First-principles data

According to hybrid DFT (HSE06), CsIrSe2 in #166 (using the CsIrS2 cell parameters) has a calculated band-gap energy of 2.0 eV.
According to mBJ, delafossite copper gallium oxide has a calculated band-gap energy of 1.4 eV. When it is measured, the band gap is 2.55 eV (powder, optical absorption).
At the DSH level, MgY2SiO6 in #87 (using the MgLa2SiO6 cell parameters) shows a calculated band-gap energy of 6.4 eV.
At the evGW0@r2SCAN level, ordered Sr0.5Ca0.5O in #123 (using the CaCdO2 cell parameters) shows a calculated band-gap energy of 5.6 eV.
According to DFT (LDA), CaSc2O4 in Fd-3m has a calculated band-gap energy of 3.6 eV.
According to SCAN, TiPtS3Se in P3m1 (-0.8% biaxial strain in the (0001) plane) (remark: doubtful: the gap is so narrow that the bands may be crossed or inverted) has a calculated band-gap energy of 0.1 eV.
At the HISS level, Ag2HgGeSe4 in #82 shows a calculated band-gap energy of 1.3 eV.
According to hybrid DFT (HSE06), Al3BAs4 in R3m has a calculated band-gap energy of 1.1 eV.